Simulation summary

| crystal | space group | system | method | result | measured |
|---|---|---|---|---|---|
| Zn2HgCdS4 | P3m1, No. 156 | -2% biaxial strain in the (0001) plane | PET-MAD-S 1.6 (machine-learned potential) | atomic volume 22.0 Å^3/atom | - |
| GeSb2Te4 | I-4m2, No. 119 | - | DFT (PBE) | atomic volume 32.2 Å^3/atom | - |
| Li2ClBr | Amm2, No. 38 | - | HSE06@PBE | theoretical band gap 5.37 eV | - |
| MoNbS4 | P-3m1, No. 164 | +0.8% biaxial strain in the (0001) plane | PBE+D3(BJ) | theoretical band gap 0.00 eV | - |
| δ-GaSe | - | +1.5% biaxial strain in the (0001) plane | PBE+D3(BJ) | lattice parameter a 3.836 Å; length of lattice vector c 31.53 Å; density ρ 4.917 g cm⁻³; average nearest-neighbour interatomic distance 2.476 Å; d_min(Ga–first shell) 2.453 Å; longest Ga–neighbour distance in the first coordination sphere 2.499 Å | unstrained GaSe (4-layer polytype, P63mc): a = 3.755, c = 31.99 Å (crystal structure determination); unstrained GaSe (hexagonal, layered): density = 5.03 g/cm³ |
| NiMgO2 | R-3m, No. 166 | +2.4% biaxial strain in the (0001) plane | PW91 | maximum spin magnetic moment on a single atom 1.544 Bohr magnetons | - |
| Ga6SbBi5 | Cm | -3% uniaxial strain along [010] | DFT (PBEsol) | longest Bi–neighbour distance in the first coordination sphere 2.744 Å; mean transverse strain ε_trans 0.835 % | - |
| SiO2 | Cc, No. 9 | +2.4% shear strain between [100] and [010] | HSE06@PBE | theoretical band gap 7.43 eV | unstrained SiO2 (phase not stated): band gap = 9.0 eV (indirect) |